## ordered Cd$_{0.375}$Hg$_{0.375}$Zn$_{0.25}$Se (Cmm2), (001) biaxial strain, ε = +0.8%
DFT-r2SCAN results
volume: 27.5 Å³/atom

## 2H-CoBaO$_{3}$ (P6$_{3}$/mmc)
DFT-r2SCAN results
net magnetic moment: 0.20 μB/atom

## GeBi$_{3}$GaTe$_{7}$ (P3m1)
rev-vdW-DF2 results
density: 7.258 g/cm³
mean distance to the nearest neighbour: 3.012 Å
lattice constant a: 4.306 Å
lattice constant c: 23.69 Å
mean distance from the Ga site to its 6 nearest neighbours: 2.956 Å

## antifluorite PbMg$_{2}$
DFT-PBE results
lowest optical phonon at the zone centre (negative if imaginary): 164.9 cm⁻¹

## Pd2Ag7Cu3Sn4 (Pm), -3.6% uniaxial strain along [001]
PET-OMat-S (machine-learned potential) results
volume: 17.6 Å³/atom

## Cd$_{2}$SnSeTe$_{2}$ (P-3m1), in the SnGe$_{2}$SeTe$_{2}$ lattice
DFT (LDA) results
density of states within about 0.2 eV of the Fermi level: 0.178 states/eV per atom

## ordered PbZr$_{0.5}$Ti$_{0.5}$O$_{3}$ (P4/mmm)
DFT-PBEsol results
lattice constant a: 4.052 Å
lattice constant c: 8.020 Å
density: 8.190 g/cm³
mean distance to the nearest neighbour: 2.139 Å

## Sc3AlN4 (R-3m), -1% uniaxial strain along [11-20]
PET-OMAD-S (machine-learned potential) results
energy relative to the unstrained cell: 1.278 meV/atom
uniaxial stress, positive in tension: -3.946 GPa

## BiCu$_{4}$LiO$_{4}$ (C2)
DFT-PBEsol results
formation energy: -0.87 eV/atom

## zinc-blende Si$_{0.5}$Ge$_{0.5}$, (001) biaxial strain, ε = +0.8%
GFN1-xTB (tight binding) results
energy relative to the unstrained cell: 1.062 meV/atom
mean in-plane stress, positive in tension: 0.910 GPa

## rock-salt CsCl (Fm-3m)
DFT-PBEsol results
remark: without LO-TO splitting
highest zone-center phonon frequency: 98 cm-1
expt.: CsCl (Pm-3m): highest zone-centre phonon 101 cm⁻¹ (film, far-infrared transmission)

## InAlSc$_{4}$N$_{6}$ (Pm)
PW91 results
remark: doubtful: it includes the strain energy of another functional's geometry
formation energy: -1.39 eV/atom

## hexagonal Li$_{3}$Sb
DFT-PBEsol results
bulk modulus: 28 GPa

## Al$_{4}$TaTi (Amm2)
DFT-PBE results
density: 5.806 g/cm³
mean distance to the nearest neighbour: 2.729 Å
lattice constant a: 4.002 Å
lattice constant b: 3.930 Å
lattice constant c: 12.25 Å
mean distance from the Ta site to its 12 nearest neighbours: 2.850 Å

## ordered LiTa$_{0.5}$Nb$_{0.5}$O$_{3}$ (R3)
HSE06+D3(BJ) results
calculated smallest direct gap: 5.055 eV

## ordered Mg$_{0.5}$Cd$_{0.25}$Zn$_{0.25}$Te (Pm)
DFT (LDA) results
mean electron effective mass: 0.10 m_e